Calculated properties

compound & space group & experimental value & method & result \\
\hline
F$_5$GaIn$_2$ & P4/mmm, No. 123 & - & DFT-r2SCAN & mean Bader basin volume (In) 28.7 Å³; mean Bader basin volume (Ga) 6.4 Å³; mean Bader basin volume (F) 14.9 Å³ \\
Eu3B2S6 & C2/c & - & DFT-r2SCAN & electron mass (at 17° from [101]) 0.37 m_e; electron mass (at 7° from [10−1]) 0.82 m_e; electron mass (along b) 0.87 m_e \\
Cu3Mo4O12 & R-3 & - & r2SCAN+U & electrons per atom (filled shells, Cu 3d) 9.3; band centre from the valence band top (filled shells, Cu 3d) -2.40 eV; electrons per atom (filled shells, Mo 4d) 3.6; band centre from the valence band top (filled shells, Mo 4d) -4.52 eV; electrons per atom (filled shells, O 2p) 4.9; band centre from the valence band top (filled shells, O 2p) -4.56 eV \\
NaPu2Br6 & R3, no. 146 & - & r2SCAN+rVV10 & electron mass (in the ab plane) 29 m_e; electron mass (along c) 5.6 m_e \\
Ba$_2$CaMg$_2$O$_{16}$Si$_4$Sr$_3$ & P3m1, No. 156 & - & DFT-r2SCAN & elastic constant (C11) 194 GPa; elastic constant (C12) 73.2 GPa; elastic constant (C13) 49.8 GPa; elastic constant (C33) 270 GPa; elastic constant (C44) 57.9 GPa; elastic constant (C14) -4.4 GPa \\
zinc germanium phosphide (ZnGeP$_2$) & P$\bar{4}$m2, No. 115 & ZnGeP2 (I-42d): bulk modulus = 79 GPa (energy-dispersive x-ray diffraction in a diamond anvil cell) & DFT-r2SCAN & gap slope with pressure 33.0 meV/GPa; computed gap slope with log volume -2.80 eV; computed least direct gap slope with log volume -3.31 eV; hydrostatic bulk modulus 84.9 GPa \\
Tl2NpPu2S6 & C2/m & - & r2SCAN+rVV10 shifted to the HSE06 gap & computed onset above band gap 0.04 eV; onset of direct absorption at 10 per μm 2.05 eV; direct absorption at 589 nm 19 per μm; efficiency of an ideal solar cell 0.5 μm thick by direct absorption 25.3 % \\
Au$_2$CaP$_2$Sr & P$\bar{3}$m1, No. 164 & - & DFT-r2SCAN & states at Fermi level with spin-orbit coupling 0.05 per eV per atom \\
C$_9$H$_{16}$N$_2$O$_7$S & P2$_1$, No. 4 & - & r2SCAN+rVV10 & nearest neighbours (O–S) 1.46 Å \\
C$_{11}$H$_8$N$_2$ & P$\bar{1}$, No. 2 & - & r2SCAN+rVV10 & hole mass (at 7° from [111]) 5.7 m_e; hole mass (at 20° from [1−11]) 9.4 m_e; hole mass (at 22° from [10−1]) 17 m_e \\
potassium arsenite (KAsO$_2$) & Pbcm, No. 57 & - & DFT-r2SCAN & mean Bader charge (K) 0.86 e; mean Bader charge (As) 1.67 e; mean Bader charge (O) -1.27 e \\
RbNi2F6 & Fd-3m & - & r2SCAN+U & plasma frequency 1.66 eV; rms Fermi velocity 2.96 ×10⁵ m/s; resistivity times mean free path 58.7 ×10⁻¹⁶ Ω m²; spin polarisation of current 100 % \\
AgMgTe$_3$Y & P2$_1$/m, No. 11 & - & r2SCAN+rVV10 & computed least direct gap with spin-orbit coupling 0.72 eV \\
CsF$_3$RbTl & P2$_1$/m, No. 11 & - & DFT-r2SCAN & electron density of states mass 0.81 m_e; effective density of conduction states at 300 K 1.8e+19 per cm³; distance to the next conduction band 0.18 eV; hole mass 2.4 m_e; hole density of states mass 5.1 m_e; effective density of valence states at 300 K 2.9e+20 per cm³ \\
Mg$_2$RhSn & P6$_3$/mmc, No. 194 & - & DFT-r2SCAN & states at Fermi level with spin-orbit coupling 0.33 per eV per atom \\
F$_8$Hg$_2$InRb & P$\bar{1}$, No. 2 & - & r2SCAN shifted to the HSE06 gap & refractive index at long wavelengths 1.57; electronic permittivity 2.48; refractive index at 589 nm 1.59; birefringence at long wavelengths 0.088; birefringence at 589 nm 0.093; Abbe number 44 \\